First-principles data

PBEsol predicts that a (10-10) film of Zr3O (about 8 Å thick, with N for the outermost O) has a calculated bandgap energy of 0.0 eV. HSE06+D3(BJ) predicts that Zr2VTe6 (C2/m) has a calculated bandgap energy of 0.0 eV. PBEsol gives a (110) film of Ti2TaBi (about 12 Å thick) a calculated bandgap energy of 0.0 eV. HSE06 predicts that a (0001) film of Ru3Nb (about 9 Å thick) has a calculated bandgap energy of 0.0 eV. HSE06 predicts that the (101) surface of WNi3Zn2 (P4/mmm) (7.7 Å film) has a calculated bandgap energy of 0.0 eV. HSE06 predicts that Co2HfBSi (I4mm) has a calculated bandgap energy of 0.0 eV. N12-SX gives the (110) facet of RhTiAs (F-43m) (10.3 Å film) a calculated bandgap energy of 0.6 eV. r²SCAN+SOC predicts that the (10-10) facet of Sn2In3RhLa3 (P-62m) (19.9 Å film) has a calculated bandgap energy of 0.0 eV. r²SCAN+rVV10 gives a sheet of α-RuI3 (R-3) (2 layers) a calculated bandgap energy of 0.0 eV. HSE06 predicts that Al4SeS3Te2 (Cm) has a calculated bandgap energy of 3.5 eV. r²SCAN+rVV10 predicts that a sheet of Ag2TcBr6 (R-3) (2 layers) has a calculated bandgap energy of 0.0 eV. r2SCAN predicts that a (111) film of In2Ti6N (about 10 Å thick (on the ordered crystal's own axes), with Fe for the outermost In) (remark: doubtful) has a calculated bandgap energy of 0.0 eV. r²SCAN+SOC predicts that Ir4LaGe6 (I-42m) has a calculated bandgap energy of 0.0 eV. HSE06+D3 gives a sheet of Sb2SeTe2 (P21/m) (1 layer) a calculated bandgap energy of 1.2 eV. Experimentally, bulk Sb2SeTe2 (alloy, R-3m) has a band gap of 0.38 eV (4.2 K, infrared transmission). MS-PBEl gives Pt3Ir (P4/nmm) a calculated bandgap energy of 0.0 eV. HSE12 gives InSn (P-6m2) a calculated bandgap energy of 0.0 eV. In experiments on InSn (phase not stated), the band gap is 0 eV (a metal, no gap).